With r²SCAN+rVV10, we obtain for Pb2Ti3O8 in C2/m a V$_{zz}$ at the Pb nucleus of -17.5 ×10²¹ V/m² and an EFG asymmetry (Pb) of 0.42.
With r²SCAN+rVV10, we obtain for Ba$_2$ScZrSe$_6$ in Fm$\bar{3}$m a ΔH$_f$ of -1.87 eV per atom.
Calculations on wurtzite beryllium selenide with HSE yield a computed band gap E$_g$ of 4.12 eV. Measurements on BeSe (F-43m) find a band gap of 4.2 eV.
With HSE, we obtain for YCuTe$_2$ in P2/m a computed band gap E$_g$ of 0.69 eV. Experiment gives YCuTe2 (low-temperature trigonal, P-3m1) a band gap of 0.6 eV (ceramic).
Calculations on AcGaTiO$_5$ in C2/c with r²SCAN yield an effective mass of electrons of 1.60 mₑ.
Calculations on Y$_3$Ni$_2$Ge$_2$ in Immm with r²SCAN yield a size of the Ge NMR quadrupolar coupling C$_Q$ of 16.7 MHz and a position of the highest-frequency peak in the germanium NQR spectrum of 2.69 MHz.
Calculations on SrCaAt$_4$ in P2/m with r²SCAN+rVV10 yield a size of the Ca NMR quadrupolar coupling C$_Q$ of 0.215 MHz and a position of the highest-frequency peak in the calcium NQR spectrum of 0.045 MHz.
With r²SCAN, we obtain for LaAgAl$_2$ in R$\bar{3}$m an elastic stiffness C11 of 123 GPa, an elastic stiffness C12 of 53.8 GPa, an elastic stiffness C13 of 51.6 GPa, an elastic stiffness C33 of 140 GPa, an elastic stiffness C44 of 38.4 GPa and an elastic stiffness C14 of -11.3 GPa.
With r²SCAN+U shifted to the HSE06 gap, we obtain for CrP$_3$O$_9$ (chromium(III) metaphosphate) in P2$_1$/c a principal refractive index at 589 nm (axis inclined 47° to c) of 1.55, an index of refraction along b at a wavelength of 589 nm of 1.55 and a n (λ = 589 nm, E at 31° to a) of 1.57.
With r²SCAN, we obtain for Pd$_2$AuSn$_4$ in R$\bar{3}$m an average net Bader charge per Pd atom of -0.72 e, an average net Bader charge per Au atom of -0.74 e and an average net Bader charge per Sn atom of 0.54 e.
With r²SCAN+rVV10, we obtain for SrCu$_2$Bi$_2$ in P2$_1$/m a D(E$_F$) of 0.30 per eV per atom.
Calculations on Rb$_3$MoN$_3$ in Cmcm with HSE yield a computed min. direct gap of 2.22 eV and a computed fundamental gap including spin–orbit effects of 2.17 eV.
With r²SCAN+U, we obtain for Bi$_2$CoTiO$_6$ in P2$_1$/c an effective mass of electrons of 1.20 mₑ.
With r²SCAN, we obtain for Dy$_2$Pd$_2$In in P4/mbm a plasma frequency of 3.76 eV, an RMS Fermi velocity of 4.92 ×10⁵ m/s, a figure of merit ρ$_{0λ}$ of 18.9 ×10⁻¹⁶ Ω m², a lowest plasma frequency ω$_p$ of 3.38 eV, a plasma frequency along the direction where it is highest of 4.43 eV and a resistivity–mean free path product along the best axis of 14.9 ×10⁻¹⁶ Ω m².
Calculations on TlAgTiTe$_3$ in P2$_1$/m with r²SCAN+rVV10 yield a ΔH$_f$ of -0.53 eV per atom.
Calculations on Ti$_3$NbAu$_2$C$_2$ in P3m1 with r²SCAN yield a partial DOS of Ti 3d states at E$_F$ per eV and Ti atom of 1.19, a partial DOS of Nb 4d states at E$_F$ per eV and Nb atom of 0.72, a partial DOS of Au 5d states at E$_F$ per eV and Au atom of 0.13 and a partial DOS of C 2p states at E$_F$ per eV and C atom of 0.10.
With r²SCAN, we obtain for TbDyO$_2$(CN$_2$) in P3m1 an effective mass of electrons of 0.75 mₑ.
Calculations on MgCrSiO$_5$ in C2/c with r²SCAN+U yield a V$_{zz}$ at the Mg nucleus of 2.92 ×10²¹ V/m², an EFG asymmetry (Mg) of 0.44, a size of the Mg NMR quadrupolar coupling C$_Q$ of 14.1 MHz, a position of the highest-frequency peak in the magnesium NQR spectrum of 4.08 MHz, a V$_{zz}$ at the Cr nucleus of 5.43 ×10²¹ V/m² and an EFG asymmetry (Cr) of 0.82.
Calculations on TiNi4As2 in P42/mnm with r²SCAN yield a mean Ti Bader volume of 11.0 Å^3, a mean Ni Bader volume of 11.2 Å^3 and a mean As Bader volume of 16.5 Å^3.
Calculations on Cs$_2$Rb$_3$PuO$_6$ in C2/m with r²SCAN+U yield an energy above the convex hull of 13 meV per atom and a crystal density of 5.42 g/cm^3.
Calculations on C$_{17}$H$_{12}$Cl$_2$N$_2$O$_2$Pb in P$\bar{1}$ with r²SCAN+rVV10 yield an elastic stiffness C44 of 4.8 GPa, an elastic stiffness C55 of 10.9 GPa, an elastic stiffness C66 of 3.2 GPa, an elastic stiffness C14 of -2.8 GPa, an elastic stiffness C15 of -0.1 GPa and an elastic stiffness C16 of -2.1 GPa.
Calculations on CaPt$_4$Au in F$\bar{4}$3m with r²SCAN yield an average net Bader charge per Ca atom of 1.46 e, an average net Bader charge per Pt atom of -0.34 e and an average net Bader charge per Au atom of -0.08 e.
With r²SCAN, we obtain for YRhIrB$_2$ in I$\bar{4}$m2 a mean Y Bader volume of 14.2 Å^3, a mean Rh Bader volume of 16.1 Å^3, a mean Ir Bader volume of 18.6 Å^3 and a mean B Bader volume of 10.3 Å^3.
With r²SCAN, we obtain for Mg$_6$Ag$_5$Al in Immm a reflectance at 450 nm of 83 %, a reflectance at 550 nm of 81 %, a reflectance at 633 nm of 79 % and a reflectance at 650 nm of 78 %.
With r²SCAN+rVV10, we obtain for TlPaBr$_6$ in R$\bar{3}$ an electron effective mass for density of states calculations of 39 mₑ, an effective density of states for electrons at room temperature of 6e+21 cm^-3, an energy separation between the two lowest conduction bands of 0.19 eV, a hole effective mass m$_p$* of 2.7 mₑ, a hole density-of-states effective mass of 4.8 mₑ and an effective density of states in the valence band at room temperature of 2.7e+20 cm^-3.
Calculations on Sc$_2$TiTaN$_4$ in P2/m with r²SCAN yield a partial DOS of Sc 3d states at E$_F$ per eV and Sc atom of 0.26, a partial DOS of Ti 3d states at E$_F$ per eV and Ti atom of 1.09, a partial DOS of Ta 5d states at E$_F$ per eV and Ta atom of 0.68 and a partial DOS of N 2p states at E$_F$ per eV and N atom of 0.10.
Calculations on Ca$_2$Pt$_4$CuAs$_3$ in P$\bar{4}$m2 with r²SCAN yield a real part of the dielectric function at 633 nm of 0.74 and an Im(ε) at 633 nm of 15.
Calculations on RbCdMnCl$_5$ in C2/c with r²SCAN+U+rVV10 yield a hole effective mass at 4° from the normal to the bc plane of 1.5 mₑ and a m$_h$ at 4° to [001] of 7.1 mₑ.
With r²SCAN, we obtain for ScMg$_4$Rh$_5$ in P4/mmm an elastic stiffness C11 of 208 GPa, an elastic stiffness C12 of 96.0 GPa, an elastic stiffness C13 of 91.8 GPa, an elastic stiffness C33 of 208 GPa, an elastic stiffness C44 of 70.5 GPa and an elastic stiffness C66 of 75.4 GPa.
With r²SCAN+rVV10, we obtain for NaAu(CN$_3$S$_2$)$_2$·3H$_2$O in P$\bar{1}$ an effective mass of electrons of 3.40 mₑ.
Calculations on Cu3Au-type Mn$_3$Ge with r²SCAN yield an imaginary part of the interband dielectric function at 3 eV of 12 and an imaginary part of the interband dielectric function at 5 eV of 9.5.
With r²SCAN, we obtain for Y$_4$AgAu$_2$ in R$\bar{3}$m an Y 4d electron count per atom (filled states) of 2.1, a centroid of the occupied Y 4d PDOS (E$_F$ = 0) of -2.04 eV, an Ag 4d electron count per atom (filled states) of 9.7, a centroid of the occupied Ag 4d PDOS (E$_F$ = 0) of -5.33 eV, an Au 5d electron count per atom (filled states) of 9.5 and a centroid of the occupied Au 5d PDOS (E$_F$ = 0) of -5.22 eV.